Simulation summary

We ran r2SCAN on the yttrium carbide Y2C (R-3m, #166) (+4.5% equibiaxial strain in (0001)) and found that its volume is 25 A^3/atom. As measured, unstrained Y2C (R-3m) has a volume of 22.71 Å³/atom (diffraction).
We ran AM05 on CsCl-type CsI (Pm-3m, #221) and found that its bulk modulus B is 12 GPa. In the lab, it shows a bulk modulus of 12.6 GPa (295 K, average of room-temperature measurements in Landolt-Börnstein).
We ran rev-vdW-DF2 on the tungsten aluminum boride WAlB (Cmcm, #63) and found that its volume is 12 A^3/atom.
We ran r2SCAN on the scandium indium yttrium nitride Sc2InYN4 (Cmmm, #65) and found that its average electron effective mass is 0.34 m_0.
We ran LDA on Ti2HfC2N (I4mm, #107) (in the Ti2VC2N lattice) and found that its electronic DOS in a window of about ±0.2 eV centered on the Fermi energy is 0.241 states/eV per atom.
When greenockite (CdS) is calculated with LDA, the hole conductivity effective mass (directional harmonic mean) is 0.290 m_0. In experiments on it, the hole mass is 0.8 m_e (density-of-states).
We ran PBEsol on the barium magnesium tungsten selenide Ba2MgWSe6 (Fm-3m, #225) and found that its lowest optical phonon frequency at Γ (imaginary shown as negative) is -59.73 cm⁻¹.
We ran r2SCAN on the cobalt nickel germanide CoNiGe2 (P4/mmm, #123) and found that its ΔEf is 0.1 eV/atom.
When bct In is calculated with r2SCAN, the volume is 26 A^3/atom. Measurements on In (I4/mmm) find a volume of 26.14 Å³/atom (diffraction).
We ran GLLB-SC on antifluorite Li2Se ((001) biaxial strain, ε∥ = +1.5%, ε⊥ = 0) and found that its calculated minimum direct band gap is 5.728 eV.
We ran optB88-vdW on B2 CoAl (Pm-3m, #221) (+2% uniaxial strain parallel to [001]) (remark: doubtful) and found that its Fermi velocity averaged over the Fermi surface is 2.836 10⁵ m/s.
We ran PBEsol on Li2PtGa intermetallic (F-43m, #216) and found that its bulk modulus B is 93 GPa.